PBE+D3(BJ) predicts that a nanosheet of IrS4Ta (space group #31) (layer number N = 1) has a calculated VBM–CBM gap of 0.45 eV.
r²SCAN predicts that C substituting for N (site 2 of 4) in Ga5AlN4As2 (space group P3m1) (1 in 12) (remark: doubtful) has a substitution energy E_sub of 0.83 eV.
LDA predicts that Ga2AlInO6 (space group R3) has a calculated VBM–CBM gap of 2.40 eV.
rev-vdW-DF2 gives a nanosheet of Fe2SeTe (space group #99) (layer count 2) (remark: doubtful) a WF of 4.41 eV.
MACE-MPA-0 (machine-learned potential) predicts that Ni2Se2Tl (space group #139) has a volume of 20.2 Å³/atom. In experiments on it, the volume is 20.28 Å³/atom (diffraction).
r²SCAN gives the (100) surface of rutile TiO2 (space group P42/mnm) (6.9 Å film) an electron affinity (EA) of 5.65 eV. In the lab, TiO2 (rutile, P42/mnm) shows an electron affinity of 3.9 eV (approximate).
PET-OMat-S (machine-learned potential) predicts that a nanosheet of Se5Te3Ti2Zr2 has an E_f of -1.05 eV atom⁻¹.
MACE-MPA-0+D3(BJ) (machine-learned potential) gives Al3As2In3P3Sb (space group #8) a bulk modulus B0 of 73 GPa.
PBEsol gives the (100) surface of Co2HfSi2 (space group #139) (film 7.4 angstroms in thickness) a density of states N(E) averaged over approximately EF ± 0.2 eV of 0.967 states/eV per atom.
r2SCAN+D3(BJ) gives Ca2O6TiZr (space group #87) an E_f of -3.52 eV atom⁻¹.
PBEsol gives a nanosheet of HfTe2 (space group #164) (layer number N = 1) a WF of 4.83 eV.
PBE+D3(BJ) predicts that a nanosheet of NbSe2 (space group #194) (layer count 3) has a density of states N(E) averaged over approximately EF ± 0.2 eV of 0.630 states/eV per atom.
PBE gives B2NP (space group #160) a lattice parameter a of 2.915 Å and a unit-cell parameter c of 14.48 Å.
PW91 gives GaIn2O6Sc (space group #146) (remark: doubtful) a reciprocal of the direction-averaged inverse hole effective mass of 1.910 m₀.
revPBE+D3 gives BiSSbTe2 (space group #160) a calculated minimum direct band gap of 0.540 eV.
HSE06+D3(BJ) gives AlO4ScZn (space group #160) (with -3% equibiaxial strain parallel to (0001) in the ordered crystal's frame) a calculated widest band gap in the vicinity of the Fermi level of 5.092 eV and a calculated energy of the lowest unoccupied state relative to the highest occupied state of 5.092 eV.
PBEsol gives a Si dopant on a Sb site in In3P2Sb (space group #156) (1/4 substitution) a substitution energy E_sub of 0.57 eV.
SCAN gives neutral antisite Ge on the Si sublattice (site 3 of 3) in Ge7Si3 (space group #160) (germanium-rich, 40 atoms/cell) (remark: doubtful: it includes the strain energy of another functional's geometry) an energy of formation of 0.04 eV.
HSE06@PBE predicts that a nanosheet of Hf3SSe7Zr (space group #8) (layer number N = 1) has a valence band maximum below the vacuum level of 6.02 eV.
rev-vdW-DF2 predicts that a sheet of TiCrCl6 (space group R3) (1 layer) has a mean distance to the closest neighbouring atom of 2.369 Å, a thickness excluding van der Waals radii of 2.721 Å and a lattice parameter a of 6.098 Å.
LDA gives a neutral O vacancy (next to 1 Ga and 3 In) in In2GaAlO6 (space group P-6m2) (30-atom cell, from the pure elements) (remark: doubtful: it includes the strain energy of another functional's geometry) an energy of formation of 4.96 eV.
PBEsol predicts that FeNi (space group #166) has a net spin moment of 1.61 μ_B/atom. In experiments on FeNi (alloy, Fm-3m), the saturation moment per atom is 1.64 μB (magnetic induction).
LDA predicts that a Sb dopant on a Ta site in N3NbTaV (space group #156) (1/4 substitution) has a density of states N(E) averaged over approximately EF ± 0.4 eV of 0.104 states/eV per atom.
PBE predicts that a Ga dopant on a Si site in C2SiV (space group #156) (1/9 substitution) (remark: doubtful) has a total magnetization of the cell of 5.201 μ_B.